formula; symmetry; method; result; lab value
Ru2CoPdSi8; R3m, no. 160; MACE-MPA-0 (machine-learned potential); wavenumber of the lowest-lying optical phonon at the Brillouin zone centre (negative if imaginary) 42.36 cm-1; -
GeHfO4; F-43m; SevenNet-l3i5 (machine-learned potential); wavenumber of the lowest-lying optical phonon at the Brillouin zone centre (negative if imaginary) -39.92 cm-1; -
KSn2AsBr2; P-6m2, no. 187; DFT (PBEsol); wavenumber of the lowest-lying optical phonon at the Brillouin zone centre (negative if imaginary) 48.19 cm-1; -
WS2; P6_3/mmc, no. 194; PBE+D3(BJ); "wavenumber of the lowest-lying optical phonon at the Brillouin zone centre (negative if imaginary) 30.18 cm-1; ε_∞ (isotropic average) 11.61; direction-averaged n(0) 3.407"; "refractive index 3.75 (at 1550 nm, in the basal plane, spectroscopic ellipsometry); WS2 (3R, R3m): electronic permittivity 6.8 (along c, 77 K, derived from reflectance at 0.83 um, liquid-nitrogen temperature)"
BaCaW2O8; I-4, no. 82; PET-MAD-S 1.6 (machine-learned potential); wavenumber of the lowest-lying optical phonon at the Brillouin zone centre (negative if imaginary) 67.04 cm-1; -
SnGeSiO6; P2; CHGNet 0.3.0 (machine-learned potential); wavenumber of the lowest-lying optical phonon at the Brillouin zone centre (negative if imaginary) -78.87 cm-1; -
SnPtCo2O4; C2/m, no. 12; PET-OMAD-S (machine-learned potential); wavenumber of the lowest-lying optical phonon at the Brillouin zone centre (negative if imaginary) 73.40 cm-1; -
LuYO3; P3m1; optB88-vdW; wavenumber of the lowest-lying optical phonon at the Brillouin zone centre (negative if imaginary) 117.3 cm-1; -